## VW7 in P4/mmm
HSE06 hybrid DFT results
remark: doubtful: it includes the strain energy of another functional's geometry
ΔH$_{f}$: -0.06 eV atom⁻¹

## AuSn2In in I-4m2, on the lattice of AuAg2In
optB88-vdW results
remark: doubtful
mean carrier speed at the Fermi energy: 12.54 10⁵ m/s

## MgCO$_{3}$ in P321, no. 150, under uniaxial strain of +1% in the [0001] direction
B1WC results
calculated lowest direct bandgap: 6.896 eV

## NiCuTe in F$\bar{4}$3m, no. 216, pressurized to 5 GPa
DFT (PBEsol) results
average volume per atom: 15.5 Å³/atom

## Ti5In in P4/mmm
DFT (PBEsol) results
average volume per atom: 17.3 Å³/atom

## Sr$_{2}$YScAg$_{4}$Zn$_{2}$ in C222, no. 21
WC results
electronic density of states near the Fermi level (within about 0.2 eV): 0.906 states/eV per atom

## Sc$_{4}$Se$_{3}$SCl$_{4}$ in Fmm2, no. 42, (001) in-plane biaxial strain of -2%
DFT-LDA results
E$_{strain}$: 8.708 meV/atom
direction-averaged in-plane stress σ$_{ip}$ (positive for tension): -3.186 GPa

## Ca$_{10}$MgCd in I4/mmm, no. 139
revTPSS results
remark: doubtful: it includes the strain energy of another functional's geometry
ΔH$_{f}$: -0.06 eV atom⁻¹

## Co2Pt2NiAl in P4mm
r2SCAN meta-GGA results
magnetization M: 0.65 μB/atom

## Nb$_{4}$AuSiC$_{2}$ in P$\bar{6}$m2, no. 187
r2SCAN meta-GGA results
electronic density of states near the Fermi level (within about 0.2 eV): 0.494 states/eV per atom

## CaScLi$_{2}$Ga$_{2}$ in P$\bar{3}$m1, no. 164
HSE06 hybrid DFT results
electronic density of states near the Fermi level (within about 0.2 eV): 0.449 states/eV per atom
Hill-averaged shear modulus G$_{H}$: 29.47 GPa
Young's modulus (Voigt–Reuss–Hill average): 71.37 GPa
C$_{11}$: 102.9 GPa
C$_{12}$: 20.89 GPa
C$_{13}$: 12.86 GPa

## Zr4CuZn in P4/mmm, on the lattice of Ti4CuZn
r2SCAN meta-GGA results
avg. NN distance r$_{NN}$: 2.664 Å
mean Zr-site bond distance (CN = 12): 2.853 Å

## PtPdCd in C2/m, no. 12, in the PtPdIn lattice
DFT (PBEsol) results
electronic density of states near the Fermi level (within about 0.2 eV): 0.587 states/eV per atom

## Hg$_{2}$Zn$_{4}$S$_{5}$Se in R3m, no. 160, (0001) in-plane biaxial strain of +2%
Stillinger-Weber (force field) results
average volume per atom: 22.4 Å³/atom

## Sn$_{2}$OBr$_{2}$ in C2/m, no. 12
vdW-DF results
remark: doubtful: it relaxed to a cell whose proportions differ from the given one's by over 8%
calculated band gap E$_{g}$: 2.45 eV

## InGa$_{2}$Al$_{3}$As$_{4}$Bi$_{2}$ in Cm, no. 8
DFT (PBEsol) results
average volume per atom: 26.4 Å³/atom

## CsInF$_{2}$Cl$_{2}$ in P4/mmm, no. 123
PBEsol+D3(BJ) results
ΔH$_{f}$: -2.16 eV atom⁻¹

## Pb$_{2}$Cd$_{2}$SSe$_{3}$ in R3m, no. 160
HSEsol results
calculated band gap E$_{g}$: 0.86 eV

## wurtzite GaAs, (11$\bar{2}$0) in-plane biaxial strain of -1.5%
TPSSh results
average volume per atom: 22.4 Å³/atom
experimental value: unstrained GaAs (F-43m): volume 22.59 Å³/atom (diffraction)

## LaYO$_{2}$ in R$\bar{3}$m, no. 166, pressurized to 3 GPa
SevenNet-0+D3(BJ) (machine-learned potential) results
average volume per atom: 20.0 Å³/atom

## CsKPdBr$_{4}$ in I$\bar{4}$m2, no. 119
DFT (PBEsol) results
mean clamped-ion dielectric constant: 3.066
orientationally averaged refractive index in the long-wavelength limit: 1.751

## Ge3TiO8 in Pmmm
DFT (PBEsol) results
remark: without LO-TO splitting
maximum zone-center phonon frequency (no LO-TO splitting): 819 cm⁻¹

## BaTaNbO$_{6}$ in Cm, no. 8, under uniaxial strain of +1.5% in the [001] direction
r2SCAN+SOC results
average volume per atom: 15.8 Å³/atom

## Pb$_{6}$CdS$_{7}$ in I4/mmm, no. 139
LC-ωPBE results
calculated band gap E$_{g}$: 5.48 eV

## CrAl2 in P6/mmm
HSE06 hybrid DFT results
calculated band gap E$_{g}$: 0.00 eV

## VNi5 in C2/m, +1.5% uniaxial strain along [001]
MEAM (force field) results
remark: without LO-TO splitting
maximum zone-center phonon frequency (no LO-TO splitting): 436 cm⁻¹

## Rh$_{4}$NiPtAl$_{6}$ in I4/mmm, no. 139
r2SCAN meta-GGA results
average volume per atom: 13.2 Å³/atom

## YSc$_{2}$AlN$_{4}$ in R$\bar{3}$m, no. 166, (10$\bar{1}$0) in-plane biaxial strain of -0.8%
r2SCAN+D3(BJ)-ATM results
average volume per atom: 11.2 Å³/atom

## NiRe$_{2}$O$_{8}$ in P$\bar{3}$m1, no. 164, (0001) in-plane biaxial strain of +3%
r2SCAN+rVV10 results
remark: doubtful
average volume per atom: 14.7 Å³/atom

## epsilon-InSe in P$\bar{6}$m2, no. 187
r2SCAN+D3(BJ) results
ΔH$_{f}$: -0.67 eV atom⁻¹
experimental value: InSe (phase not stated): formation enthalpy -118 kJ/mol (powder, 298.15 K, uncertainty 13 kJ/mol, auxiliary data not documented, oxygen combustion calorimetry)

## CoNiCu in I4mm
DFT-LDA results
magnetization M: 0.69 μB/atom

## HfPb$_{2}$ in P4/nmm, no. 129
r2SCAN meta-GGA results
crystal density: 12.60 g/cm3
avg. NN distance r$_{NN}$: 3.063 Å
unit-cell edge length a: 4.268 Å
unit-cell parameter c: 8.579 Å
avg. 1NN shell distance (Pb site): 3.110 Å